Computed values

* Pt₂Ti₇B₁₀ in Cmmm, #65: PBE density ρ 7.23 g/cm^3, ΔE vs. competing phases 35 meV/atom, cohesive energy of the solid 6.82 eV atom⁻¹, N(EF) 0.37 per eV per atom
* Ga₄Gd in Imma, #74: r2SCAN density ρ 7.65 g/cm^3, ΔE vs. competing phases 37 meV/atom, cohesive energy of the solid 3.51 eV atom⁻¹, N(EF) 0.35 per eV per atom
* YCaNaF₆ in P3, #143: r2SCAN shear modulus 49 GPa, Young's modulus 124 GPa
* HfTlCsF₆ in P3̄, #147: r2SCAN net magnetic moment μ 0.0 μ_B/atom
* Si₂SbAs in R3m, #160: r2SCAN net magnetic moment μ 0.0 μ_B/atom
* Cr₂PbRb₂O₈ in R3̄m, #166: r2SCAN+rVV10 B0 49 GPa
* Pd₂P₂O₇ in C2/m, #12: PBEsol net magnetic moment μ 0.0 μ_B/atom
* NiCs₄O₂Br₃ in P2₁/m, #11, double counting: following, kelvin: 600: PBEsol+DMFT at 600 K proportion of states on the magnetic ions at the poorer edge of the DMFT band gap, defined as 0 if the gap is absent or set by a broad band 32 %
* SrZnH4 in P21/m: PBEsol mean atomic volume 11 Å^3/atom
* AuLa₂I₂ in R3̄m, #166: r2SCAN+rVV10 density ρ 6.60 g/cm^3, cohesive energy of the solid 4.33 eV atom⁻¹, N(EF) 0.446 per eV per atom
* VFePt2 in P4/mmm: PBE maximum atomic magnetic moment μ_max 3.00 Bohr magnetons, μ_0M_s 0.00 T, absolute spin polarisation at the Fermi level 0.0 %, magnetic energy difference ΔE = E_other − EFM (lowest-energy other order) -21 meV per magnetic atom
* MnCsF₄ in Pmma, #51: r2SCAN+U formation enthalpy -3.0 eV atom⁻¹
* PtK₂As₂Se₆ in P3̄, #147: r2SCAN high-frequency dielectric constant ε∞ (r2SCAN) 8.26
* NbNiIr in Imm2, (110) surface, no spin: r2SCAN specific surface energy 2.1 J/m2
* Ba₄Sb₂B₂Se₉ in P2/m, #10: r2SCAN+rVV10 net magnetic moment μ 0.0 μ_B/atom
* PbICl in Pnma: HSEsol mean atomic volume 30 Å^3/atom
* FeMgLi₄N₄ in Pmmn, #59: r2SCAN density ρ 2.69 g/cm^3, ΔE vs. competing phases 77 meV/atom, cohesive energy of the solid 3.68 eV atom⁻¹
* Sr₄NaN₂I₃ in P6̄m2, #187: r2SCAN ΔE vs. competing phases 30 meV/atom
* spinel MgSc2Se4 in Fd-3m: r2SCAN+rVV10 calculated band gap 1.5 eV; vs experiment: band gap = 2.3 eV (powder, optical absorption)
* ZnAl2Se4 in Amm2, compare: structure: PBEsol PBEsol equilibrium volume 23.58 Å^3/atom, PBEsol formation enthalpy ΔHf at 0 K -0.754 eV atom⁻¹; vs experiment: ZnAl2Se4 (I-4): volume = 23.58 Å³/atom (diffraction)
* Mn₂CaBaO₆ in P6̄2c, #190: r2SCAN+U maximum atomic magnetic moment μ_max 2.54 Bohr magnetons, μ_0M_s 0.00 T, magnetic energy difference ΔE = E_other − EFM (lowest-energy other order) -62 meV per magnetic atom
* Mn2WN4 in Fd-3m: r2SCAN density ρ 7.76 g/cm^3, cohesive energy of the solid 5.26 eV atom⁻¹, N(EF) 0.331 per eV per atom
* ZnNi₃ in P6₃/mmc, #194: r2SCAN formation enthalpy -0.1 eV atom⁻¹
* K₄H₇B in R3m, #160: r2SCAN+rVV10 mean atomic volume 17 Å^3/atom
* CrF₃ in I4₁32, #214: r2SCAN+rVV10 maximum atomic magnetic moment μ_max 2.41 Bohr magnetons, μ_0M_s 0.49 T, magnetic energy difference ΔE = E_other − EFM (lowest-energy other order) 3 meV per magnetic atom; vs experiment: CrF3 (rhombohedral VF3 type, R-3c): ordered moment = 3 μB (for Cr, neutron diffraction)
* WReNi2Ir2 in P21/m: r2SCAN shear modulus 139 GPa, Young's modulus 366 GPa
* PbCa in Cmcm, #63: r2SCAN density ρ 6.46 g/cm^3, ΔE vs. competing phases -46 meV/atom, cohesive energy of the solid 3.11 eV atom⁻¹, N(EF) 0.38 per eV per atom
* GaTl₃F₆ in P2₁/c, #14: PBE formation enthalpy -2.2 eV atom⁻¹
* FeAgO₂ in I4̄m2, #119: r2SCAN+U calculated min. direct gap 1.60 eV; vs experiment: FeAgO2 (3-layer polytype, R-3m): optical gap = 1.82 eV (powder, diffuse reflectance)
* OsLiSi in P4/nmm, #129: r2SCAN net magnetic moment μ 0.0 μ_B/atom
* SrWO4 in I-42m: HSE06 calculated band gap 6.2 eV
* GaPt₃ in I4̄, #82: r2SCAN formation enthalpy -0.3 eV atom⁻¹; vs experiment: GaPt3 (Pm-3m): formation enthalpy = -165 kJ/mol (powder, direct synthesis calorimetry at 1373 K)